Task: estimate the PBEsol result for willemite-II Si3N4 (window: 770 1250).
Answer: strongest IR peak position (770–1250 cm⁻¹) 825 cm^-1, band strength A of the most intense infrared absorption within 770–1250 cm⁻¹ 8423 km/mol per formula unit, integrated infrared intensity per unit volume over the 770–1250 cm⁻¹ region 127.14 km/mol per Å³, intensity of the strongest IR band in the 770–1250 cm⁻¹ region relative to the total IR intensity at all frequencies 89 % and highest Γ-point phonon frequency without LO–TO splitting 920 cm^-1
In experiments on Si3N4 (P63/m), the highest zone-centre phonon is 1047 cm⁻¹ (Raman).